DFT results

AlWMoTi3 (I4/mmm) by r²SCAN -> near-Fermi-level density of states (DOS, window half-width ≈ 0.4 eV) 0.959 states/eV per atom
Cu4HfSc (P4/mmm), same cell size and shape as ScHfAu4 by GGA-PBEsol -> basal-plane ρ_e-ph at 300 K 30.31 uOhm cm, phonon-limited resistivity along the c axis at 300 K 63.10 uOhm cm, e-ph coupling constant 0.321, electron MFP at 300 K 7.010 nm
Pt5IrNb2 (I4/mmm) by r²SCAN -> lattice parameter a 5.567 angstrom, length of lattice vector c 8.017 angstrom, density 18.09 g cm⁻³, average nearest-neighbor distance ⟨d_NN⟩ 2.784 angstrom, minimum first-shell distance around Ir 2.784 angstrom, maximum distance from Ir to its first-shell neighbors 2.809 angstrom
Y2TeS (P63/mmc) by PET-MAD-S 1.6 (machine-learned potential) -> G_H 42.88 GPa, Hill-averaged Young's modulus 107.0 GPa, elastic constant C11 113.5 GPa, elastic constant C12 43.01 GPa, elastic constant C13 51.30 GPa, elastic constant C33 119.6 GPa
pyrochlore Ta2Ca2O7, 5 GPa by GGA-PBEsol -> total (electronic + ionic) dielectric constant 52.0; vs measured: Ta2Ca2O7 (monoclinic weberite polytype) at ambient pressure: static permittivity 22.6 (ceramic, microwave frequency, corrected for porosity)
Pt3Ir3Nb2 (Fmmm) by HISS -> calculated bandgap energy 0.00 eV
CoW2B2 (Immm) by GGA-PBEsol -> near-Fermi-level density of states (DOS, window half-width ≈ 0.2 eV) 0.479 states/eV per atom, G_H 226.2 GPa, Hill-averaged Young's modulus 561.1 GPa, Poisson's ratio (Voigt–Reuss–Hill average) 0.240, polycrystalline longitudinal sound velocity 6.701 km/s, transverse wave speed c_T in a polycrystalline solid 3.917 km/s
PdSi2 (Fm-3m), on the lattice of PdAl2 by HSE -> calculated bandgap energy 0.00 eV
PbSb2O6 (C2/m) by HSE -> calculated min. direct gap 3.788 eV, reciprocal of the direction-averaged inverse hole effective mass 1.192 m₀, G_H 45.60 GPa, Hill-averaged Young's modulus 117.4 GPa, Poisson's ratio (Voigt–Reuss–Hill average) 0.288, polycrystalline longitudinal sound velocity 4.811 km/s
Mg2HfO4 (Pbam) by HSE06+BSE -> binding energy E_b of the lowest-energy direct exciton 0.729 eV, lowest bright exciton energy 5.339 eV, BSE refractive index at 589 nm 1.934
InAgCs2Cl6 double perovskite (Fm-3m) by r²SCAN -> volume per atom 29.0 Å3/atom; vs measured: volume 28.68 Å³/atom (213 K, diffraction)
W2Sr3O9 (R-3m) by r2SCAN+D3(BJ)-ATM -> calculated bandgap energy 3.03 eV
Ga2GeSe (I-42d) by PET-MAD-S 1.6 (machine-learned potential) -> incompressibility 61 GPa
FeCaSrBaO5 (Imm2), 2 GPa by GGA-PBEsol -> softest optical mode frequency at q = 0 (negative if unstable) 87.21 cm^-1
Zr3Cd2O8 (C2/m), uniaxial strain ε = -2.4% along [001] by r²SCAN (remark: without LO-TO splitting) -> highest-frequency Γ mode without LO–TO splitting 659 cm^-1
NbAlO4 (Cmmm) by MACE-MPA-0+D3(BJ) (machine-learned potential) -> G_H 101.9 GPa, Hill-averaged Young's modulus 263.2 GPa, Poisson's ratio (Voigt–Reuss–Hill average) 0.291, polycrystalline longitudinal sound velocity 8.454 km/s, transverse wave speed c_T in a polycrystalline solid 4.588 km/s, Θ_D (elastic) 695.8 K